DFT results

scheelite-type RbReO$_{4}$ | DFT (r2SCAN) | optical dielectric constant 2.57 | lowest optic-mode frequency ω$_{opt}$,min 45 cm-1 | negative-permittivity bandwidth in the 770–1250 cm⁻¹ range 41 cm-1
BiTeI (P3m1) | DFT (r2SCAN) | optical dielectric constant 10.47; vs measured: electronic permittivity = 19 (in the basal plane)
SrLuCuTe$_{3}$ (Cmcm) | DFT (r2SCAN) | optical dielectric constant 8.12 | minimum optical phonon frequency at q = 0 34 cm-1 | highest zone-centre vibrational frequency including the LO shift 165 cm-1
NaBa(CO$_{3}$)F (P$\bar{6}$m2) | DFT (r2SCAN) | optical dielectric constant 2.51 | minimum optical phonon frequency at q = 0 60 cm-1 | highest zone-centre vibrational frequency including the LO shift 1545 cm-1 | mean polar phonon frequency 106 cm-1
α-GaPO$_{4}$ (P3$_{1}$21) | DFT (r2SCAN) | optical dielectric constant 2.60 | lowest optic-mode frequency ω$_{opt}$,min 53 cm-1 | highest zone-centre vibrational frequency including the LO shift 1193 cm-1 | inverse effective dielectric constant (1/ε$_{∞}$ − 1/ε_0) 0.205; vs measured: electronic permittivity = 2.57 (optical)
Pb2SeI2 (P-3m1) | DFT (r2SCAN) | optical dielectric constant 7.90
NaBaPtH$_{5}$ (Imm2) | DFT (r2SCAN) | optical dielectric constant 4.66 | minimum optical phonon frequency at q = 0 72 cm-1 | highest zone-centre vibrational frequency including the LO shift 2066 cm-1 | mean polar phonon frequency 95 cm-1
Ag$_{2}$PdCl$_{4}$ (P4/mmm) | DFT (r2SCAN) | optical dielectric constant 4.20 | lowest optic-mode frequency ω$_{opt}$,min -88 cm-1 | highest zone-centre vibrational frequency including the LO shift 344 cm-1
defect stannite CdIn$_{2}$Te$_{4}$ | DFT (r2SCAN) | optical dielectric constant 8.59
RbAuP (C2/m) | DFT (r2SCAN) | optical dielectric constant 7.96
TlCuHfSe$_{3}$ (Cmcm) | DFT (r2SCAN) | optical dielectric constant 10.44 | lowest optic-mode frequency ω$_{opt}$,min 27 cm-1 | highest zone-centre vibrational frequency including the LO shift 220 cm-1 | refractive index for light polarised along the slowest principal axis 3.39 | mean Born effective charge Z* of thallium 2.39 e
CuPSe (Cmc2$_{1}$) | DFT (r2SCAN) | optical dielectric constant 13.29 | minimum optical phonon frequency at q = 0 62 cm-1 | highest zone-centre vibrational frequency including the LO shift 456 cm-1 | inverse effective dielectric constant (1/ε$_{∞}$ − 1/ε_0) 0.0054
elpasolite Cs2NaBiF6 (Fm-3m) | hybrid DFT (HSE06) | optical dielectric constant 2.30 | minimum optical phonon frequency at q = 0 49 cm-1 | highest zone-centre vibrational frequency including the LO shift 448 cm-1
monoclinic BaBiO$_{3}$ (C2/m) | DFT (r2SCAN) | optical dielectric constant 8.43 | minimum optical phonon frequency at q = 0 52 cm-1 | highest zone-centre vibrational frequency including the LO shift 526 cm-1 | mean polar phonon frequency 135 cm-1; vs measured: electronic permittivity = 5.7
Na$_{4}$CaBi$_{2}$ (R$\bar{3}$m) | DFT (r2SCAN) | optical dielectric constant 9.98
Ac$_{2}$MgZrO$_{6}$ (P2$_{1}$/m) | DFT (r2SCAN) | optical dielectric constant 4.28 | minimum optical phonon frequency at q = 0 68 cm-1 | highest zone-centre vibrational frequency including the LO shift 730 cm-1 | mean polar phonon frequency 161 cm-1
Li$_{2}$CN$_{2}$ (R$\bar{3}$m) | DFT (r2SCAN) | optical dielectric constant 2.81 | minimum optical phonon frequency at q = 0 197 cm-1 | highest zone-centre vibrational frequency including the LO shift 2226 cm-1
hexagonal GeO$_{2}$ | DFT (r2SCAN) | optical dielectric constant 2.95 | lowest optic-mode frequency ω$_{opt}$,min 122 cm-1 | highest zone-centre vibrational frequency including the LO shift 965 cm-1 | negative-permittivity bandwidth in the 770–1250 cm⁻¹ range 88 cm-1; vs measured: GeO2 (P42/mnm): electronic permittivity = 4.1 (in the basal plane)
Ce$_{5}$Sm$_{2}$O$_{13}$ (R3m) | DFT (r2SCAN) | optical dielectric constant 6.00 | minimum optical phonon frequency at q = 0 35 cm-1 | highest zone-centre vibrational frequency including the LO shift 616 cm-1 | mean polar phonon frequency 209 cm-1
NaAlSiO4 (Pc) | DFT (r2SCAN) | optical dielectric constant 2.31
SbSeI (C2/m) | DFT (r2SCAN) | optical dielectric constant 8.17 | minimum optical phonon frequency at q = 0 39 cm-1 | highest zone-centre vibrational frequency including the LO shift 218 cm-1 | difference between the in-plane principal refractive indices 0.429
Sc$_{3}$SbO$_{6}$ (P$\bar{3}$) | DFT (r2SCAN) | optical dielectric constant 4.16
RbCdScSe$_{3}$ (Cmcm) | DFT (r2SCAN) | optical dielectric constant 5.77
NaMg4(AsO4)3 (I-42d) | DFT (r2SCAN) | optical dielectric constant 2.92 | minimum optical phonon frequency at q = 0 113 cm-1 | highest zone-centre vibrational frequency including the LO shift 909 cm-1 | mean polar phonon frequency 257 cm-1
NaBeN (Cmce) | DFT (r2SCAN) | optical dielectric constant 4.03 | lowest optic-mode frequency ω$_{opt}$,min 92 cm-1 | highest zone-centre vibrational frequency including the LO shift 1068 cm-1 | inverse effective dielectric constant (1/ε$_{∞}$ − 1/ε_0) 0.133
KScS$_{2}$ (R$\bar{3}$m) | DFT (r2SCAN) | optical dielectric constant 5.11 | lowest optic-mode frequency ω$_{opt}$,min 118 cm-1 | highest zone-centre vibrational frequency including the LO shift 375 cm-1 | refractive index for light polarised along the slowest principal axis 2.37 | max. principal BEC of Sc 4.36 e
LiHgB$_{3}$O$_{6}$ (P$\bar{1}$) | hybrid DFT (HSE06) | optical dielectric constant 2.40 | minimum optical phonon frequency at q = 0 37 cm-1 | highest zone-centre vibrational frequency including the LO shift 1593 cm-1
Fr2SiF6 (Fm-3m) | hybrid DFT (HSE06) | optical dielectric constant 1.96 | minimum optical phonon frequency at q = 0 44 cm-1 | highest zone-centre vibrational frequency including the LO shift 770 cm-1
Hf$_{3}$O$_{4}$F$_{4}$ (Cmmm) | hybrid DFT (HSE06) | optical dielectric constant 3.07 | minimum optical phonon frequency at q = 0 50 cm-1 | highest zone-centre vibrational frequency including the LO shift 860 cm-1
NaZnP (P4/nmm) | hybrid DFT (HSE06) | optical dielectric constant 7.63 | minimum optical phonon frequency at q = 0 120 cm-1 | highest zone-centre vibrational frequency including the LO shift 325 cm-1
Na$_{2}$Sb(AsF$_{6}$)F$_{6}$ (R$\bar{3}$) | DFT (r2SCAN) | optical dielectric constant 1.86 | minimum optical phonon frequency at q = 0 62 cm-1 | highest zone-centre vibrational frequency including the LO shift 741 cm-1
NaLiZnBr$_{4}$ (Pc) | DFT (r2SCAN) | optical dielectric constant 2.77